| formula | space group | theory | remark | formation energy [eV/atom] | experiment |
|---|---|---|---|---|---|
| Rh2CoAl3 | #65 | r²SCAN | - | -0.95 | - |
| Nb5W4Mo | P4/mmm | SevenNet-l3i5 (machine-learned potential) | - | -0.11 | - |
| AgNi3Cu3Al | #160 | LDA | doubtful: it includes the strain energy of another functional's geometry | -0.05 | - |
| LuCu5 | #216 | PBEsol | - | -0.18 | formation enthalpy -113 kJ/mol (give or take 0.02, by direct synthesis calorimetry) |
| barium dititanate (BaTi2O5) | #12 | HSE06 | doubtful: it includes the strain energy of another functional's geometry | -3.28 | - |
| Hg2CdSeTe2 | #156 | r²SCAN | - | -0.35 | - |
| Zn2Pb2AsP2Sb | #1 | PET-MAD-S 1.6 (machine-learned potential) | - | -0.07 | - |
| LaPt2Pb2 | #129 | WC | doubtful: it includes the strain energy of another functional's geometry | -0.52 | - |
| VSn2Pt2Se10 | #164 | SevenNet-0 (machine-learned potential) | doubtful: it includes the strain energy of another functional's geometry | -0.40 | - |
| TaNbCo4Mo2 | #115 | PET-OMat-S (machine-learned potential) | - | 0.17 | - |
| CuSn3O4 | #99 | N12 | doubtful: it includes the strain energy of another functional's geometry | -1.07 | - |
| NaCl-type zinc selenide | - | r2SCAN+D3(BJ) | - | -0.54 | ZnSe (F-43m): formation enthalpy -163 kJ/mol (298 K) |
| Mg3Pd4Cd2 | #164 | HSE06 | - | -0.67 | - |
| HfAgCuAl | #216 | SCAN | - | -0.26 | - |
| W4NbMo5 | P4/mmm | TPSS | doubtful: it includes the strain energy of another functional's geometry | -0.03 | - |
| Ba3Pb2Nb4O15 | P3m1 | MS2 | doubtful: it includes the strain energy of another functional's geometry | -2.63 | - |
| MnPtGe | #194 | HSE06 | doubtful: it includes the strain energy of another functional's geometry | -0.50 | - |
| Na3Ca3Sb2Bi | #189 | PET-OMat-S (machine-learned potential) | - | -0.73 | - |
| Ti6CoAu | I4/mmm | PBEsol | - | -0.19 | - |
| Lu4Co2Sn5 | #12 | MACE-MPA-0 (machine-learned potential) | - | -0.53 | - |
| MgBi2O4 | #12 | r2SCAN+rVV10 | - | -1.65 | - |
| AgCu4 | #84 | r²SCAN | doubtful: it includes the strain energy of another functional's geometry | 0.09 | - |
| GePbC2 | #156 | MACE-MPA-0 (machine-learned potential) | doubtful: it includes the strain energy of another functional's geometry | 1.03 | - |
| Y5Nb2O12 | #12 | r²SCAN | - | -3.65 | - |